Calculated properties

[MEAM (force field)] MnFe3 (Pmm2): min. optical phonon freq. at Γ (imag. as negative) = 102.7 1/cm
[PET-OMat-S (machine-learned potential)] SnSi₆C₇ (R3m), +1% (0001) biaxial strain: cell volume per atom = 11.5 Å³/atom
[GGA-PBEsol] MgCdZn₂O₄ (P3m1), -2.25% (0001) biaxial strain: computed energy band gap = 0.33 eV
[GGA-PBE] Fe₂Pb (P6₃/mmc): average DOS within approximately ±0.2 eV of the Fermi level = 0.932 states/eV per atom, spin polarization near EF = -62.77 %, highest spin moment of any atom = 2.624 μ_B
[MS2] CaBaSn₂O₆ (P4/mmm): enthalpy of formation = -2.40 eV per atom
[MACE-MPA-0 (machine-learned potential)] MnCoNi6 (Pmm2), +2% uniaxial strain along [010]: strain energy = 3.058 meV atom⁻¹, uniaxial stress (tension positive) = 4.213 GPa
[LDA] GeY₂Sb₂Te₇ (P3m1): hole effective mass mh* harmonically averaged over directions = 0.345 mₑ
[GGA-PBEsol] In₃PAsSb (Cm): min. optical phonon freq. at Γ (imag. as negative) = 43.67 1/cm
[r²SCAN] BaHfTi₂O₇ (Imma): cell volume per atom = 12.3 Å³/atom
[LAK] Sc₃InGa₂N₆ (C2/c) (remark: doubtful): hole effective mass mh* harmonically averaged over directions = 0.734 mₑ
[MACE-MPA-0 (machine-learned potential)] TiSiO4 (P-3m1) (remark: without LO-TO splitting): top zone-centre optical mode = 1086 1/cm
[PET-OMAD-S (machine-learned potential)] Hf₂TiMoN₄ (R3m), +0.75% (112̄0) biaxial strain: strain energy = 1.393 meV atom⁻¹, mean in-plane normal stress in the tension-positive convention = 2.829 GPa
[MACE-MPA-0 (machine-learned potential)] GdZnTl (P6₃/mmc): cell volume per atom = 23.5 Å³/atom
[LDA] NbSe2, sheet: average DOS within approximately ±0.2 eV of the Fermi level = 0.884 states/eV per atom
[PET-OMAD-S (machine-learned potential)] InN (P63/mmc): cell volume per atom = 13.0 Å³/atom [lab value: InN (P63mc): volume = 15.39 Å³/atom (diffraction)]
[PET-OMat-S (machine-learned potential)] Lu₂CuGa₈ (P4/mmm): min. optical phonon freq. at Γ (imag. as negative) = 53.93 1/cm